Simulation summary

Crystal & Space group & System & Method & Atomic volume [Å³/atom] & lab value \\
\hline
W2MoS4Se2 & P3m1 & +2% uniaxial strain along [0001] & PBE+D3(BJ) & 18 & - \\
TaSiC$_{2}$ & P3m1 & +0.75% [0001] uniaxial strain & GGA-PBE & 12 & - \\
NiAs-type NiTe & P63/mmc & -3% uniaxial strain along [0001] & PET-OMat-S (machine-learned potential) & 18 & unstrained NiTe (P63/mmc): volume 18.45 Å³/atom (diffraction) \\
CaRe$_{2}$PAs & P3m1 & at 4 GPa & PET-OMat-S (machine-learned potential) & 19 & - \\